Computed values

BaCdS2 (space group R-3m), at 6 GPa by PBE+D3(BJ) => theoretical band-gap energy 2.05 eV
ZnMn4O8 (space group R-3m) by PBEsol => E_f -1.64 eV atom⁻¹
Nb1 O4 Y1 (space group Cmmm, No. 65) by PBE => electron effective mass 0.89 m₀
CuO (space group P42/mmc), +3% biaxial strain in the (001) plane by PBE => atomic volume 11.6 A^3/atom [experiment: unstrained CuO (C2/c): volume 10.11 Å³/atom (diffraction)]
CdSnO2 (space group P4mm) by HSE06@PBE => theoretical band-gap energy 1.24 eV
Co1 Ni1 V6 (space group Pm-3, No. 200) by r²SCAN => atomic volume 12.4 A^3/atom
Mn6 N2 Pt1 Ru1 (space group P4/mmm, No. 123), under biaxial strain of +2% in the (110) plane, other dimensions fixed by PBE (remark: doubtful) => average nearest-neighbor distance 2.117 angstrom, shortest N–neighbor distance in the first coordination shell 1.964 angstrom, longest N bond length in the first coordination shell 1.991 angstrom
Hf1 Mo1 N2 (space group P-6, No. 174) by PET-OMat-S (machine-learned potential) => min. optical phonon freq. at Γ (imag. as negative) 132.1 cm^-1
La2LuAlO6 (space group R-3), -0.75% biaxial strain in the (0001) plane by PBE => cell parameter a 5.674 angstrom, c-axis length 13.76 angstrom, crystal density 7.479 g cm⁻³, average nearest-neighbor distance 2.049 angstrom, shortest Lu–neighbor distance in the first coordination shell 2.166 angstrom, longest Lu bond length in the first coordination shell 2.166 angstrom
Hg3NF3 (space group Pm-3m) by LDA => E_f -0.68 eV atom⁻¹
matlockite-type BaFBr by PW91 => theoretical band-gap energy 4.88 eV [experiment: optical gap 7.6 eV (excitation spectrum threshold)]
As2 B4 P1 Sb1 (space group P-42m, No. 111) by PET-OMat-S (machine-learned potential) => Hill shear modulus 108.0 GPa, VRH Young's modulus 250.2 GPa, C11 238.0 GPa, C12 63.86 GPa, C13 63.45 GPa, C33 240.0 GPa